Computed values

## Hf2ZnSi (P-1), Ni substituting for Si, 1 in 8
HSE06 results
DOS near E_F (about ±0.4 eV): 0.492 states/eV per atom

## SnCdHg2S4 (I-4)
PBEsol results
electron effective mass m*: 0.36 m₀

## WMo2Si6 (No. 69), (001) face, 20.3 Å thick
SevenNet-0 (machine-learned potential) results
E_surf: 1.17 J/m^2

## TiPo (No. 194), (11-20) face, 5.6 Å thick
PBEsol results
E_vac − E_F: 3.95 eV

## InAl3B2P6 (No. 156), neutral P monovacancy (VP) (site 6 of 6), pure-element reservoirs, 36-atom supercell
HSE06 results
remark: doubtful: it includes the strain energy of another functional's geometry
formation enthalpy: 0.73 eV

## Ga3AlSeTe5 (No. 8), (010) face, 4.1 Å thick
r2SCAN+rVV10 results
CBM depth below vacuum: 3.86 eV

## CaNiAl (Pbcm), (010) surface, 7.5 Å film
LDA results
E_vac − E_F: 3.05 eV

## Mn2Fe3Pd3Ni2 (No. 99), (110) face, 3.8 Å thick
HSEsol results
remark: not the ground state
E_vac − E_F: 4.49 eV

## Pt2Pd2Ni5 (C2/m), (100) surface, 5.2 Å film
PBEsol results
DOS near E_F (about ±0.2 eV): 1.668 states/eV per atom
spin polarization near the Fermi level: -51.84 %
highest spin magnetic moment among all atomic sites: 0.837 μB

## MgZr3Ni8 (Cm), neutral Mg-on-Ni antisite (site 4 of 4), 36-atom cell, from the pure elements
PBEsol results
remark: doubtful: it relaxed to a cell whose proportions differ from the given one's by over 8%
formation enthalpy: 1.39 eV

## SrPt2CuSi2 (No. 164)
HSE06 results
DOS near E_F (about ±0.4 eV): 0.263 states/eV per atom

## TaTi3Si2Ge2 (No. 25), Zr atom occupying a Ta lattice site (ZrTa), sublattice concentration 1/4
HSE06 results
DOS near E_F (about ±0.4 eV): 0.384 states/eV per atom

## Mg3YCu3 (P63/m), (0001) surface, 6.5 Å film
r²SCAN results
E_surf: 1.13 J/m^2

## SrLa2O4 (No. 227), Sc atom occupying a La lattice site (ScLa), sublattice concentration 1/8
SevenNet-l3i5 (machine-learned potential) results
substitution energy E_sub: 0.13 eV

## MnB (No. 63)
PBEsol results
a: 2.913 Å
b-axis length: 7.532 Å
unit-cell edge length c: 2.936 Å
lab value: a = 3.01, b = 7.639, c = 2.942 Å (single crystal, single-crystal X-ray diffraction, on the paper's own axes)

## BaNiO3 (No. 186)
DSH results
computed maximum gap around the Fermi energy: 4.268 eV
computed HOMO-LUMO gap: 4.268 eV

## La4BiAs2Se (No. 10), Mn atom occupying a Bi lattice site (MnBi), sublattice concentration 1/4
r²SCAN results
substitution energy E_sub: 4.26 eV

## In2Ga3As2Sb3 (No. 8)
revPBE0 results
computed maximum gap around the Fermi energy: 0.936 eV
computed HOMO-LUMO gap: 0.936 eV

## Mn3CrAl4B4 (No. 8)
PBEsol results
heat of formation: -0.41 eV/atom

## Al6PAs5 (No. 115), neutral Al self-interstitial (Al_i), cell size N_atoms = 48
revTPSS results
computed maximum gap around the Fermi energy: 0.709 eV
computed HOMO-LUMO gap: 0.000 eV

## ScNiAl (P31m), Ge substituting for Al, 1 in 9
TM results
remark: doubtful: it includes the strain energy of another functional's geometry
substitution energy E_sub: -0.76 eV

## MgVO3 (No. 63), N atom occupying an O lattice site (N_O) (2-fold site), sublattice concentration 1/24
HSE06 results
computed maximum gap around the Fermi energy: 3.180 eV
computed HOMO-LUMO gap: 3.180 eV
total spin magnetic moment of the cell: 7 μB
highest spin magnetic moment among all atomic sites: 0.784 μB

## In7P4Sb3 (No. 1), neutral In-on-P antisite defect (InP) (site 3 of 4), cell size N_atoms = 28
vdW-DF-cx results
computed HOMO-LUMO gap: 0.000 eV

## WMoRuPt (No. 47)
PBEsol+DMFT results
maximum PM-phase persistent d-shell moment: 0.079 μB
largest unscreened (instantaneous) d-shell local moment: 1.749 μB
effective mass enhancement: 1.089

## Sc2S3, two-dimensional crystal
HSE06 results
computed maximum gap around the Fermi energy: 3.026 eV
computed HOMO-LUMO gap: 3.026 eV

## LiZrRhSn (F-43m), Pd substituting for Rh, 1 in 8
r²SCAN results
a: 6.456 Å
⟨d_NN⟩ (dopant site, 8-fold coordination): 2.811 Å
change in average atomic volume: 0.664 %

## Mg8In3 (C2/m), (100) surface, 4.8 Å film
TM results
remark: doubtful
DOS near E_F (about ±0.2 eV): 0.477 states/eV per atom

## Sn2Ge5Si9 (P1), neutral Si vacancy (site 2 of 9), 32-atom cell, from the pure elements
r²SCAN results
formation enthalpy: 2.01 eV

## Ag4SiGeSe2Te4 (No. 8)
HSE06 results
ρ_calc: 5.719 g/cm^3
average nearest-neighbor distance: 2.535 Å
a: 7.560 Å
b-axis length: 13.26 Å
unit-cell edge length c: 6.956 Å
interaxial angle β in the conventional cell: 90.51 °

## Ge3S2Se (P21/m), Cl substituting for S (site 2 of 2), 1 in 8
MACE-MPA-0 (machine-learned potential) results
remark: doubtful: it includes the strain energy of another functional's geometry
substitution energy E_sub: -0.24 eV

## CoSI (No. 12), two-dimensional crystal, 1 layer thick
r2SCAN+rVV10 results
VBM depth below vacuum: 5.27 eV

## CaMg2Au2 (No. 123), neutral Ca-on-Au antisite defect (CaAu), cell size N_atoms = 30
optPBE-vdW results
DOS near E_F (about ±0.4 eV): 0.501 states/eV per atom